DFT results

In experiments on Na (Im-3m), the volume is 37.98 Å³/atom (78 K, diffraction). We ran MS2 on bcc sodium and found that its volume is 36.9 Å³/atom.
We ran MS2 on beta-sodium borohydride in P42/nmc and found that its volume is 8.8 Å³/atom.
In the lab, Na2Ta4O11 (R-3c) shows a volume of 11.92 Å³/atom (293 K, diffraction). We ran vdW-DF2 on natrotantite (Na2Ta4O11) and found that its volume is 12.8 Å³/atom.
Measurements on RbH (Fm-3m) find a volume of 27.50 Å³/atom (diffraction). When rock-salt rubidium hydride in Fm-3m is calculated with LDA, the volume is 24.2 Å³/atom.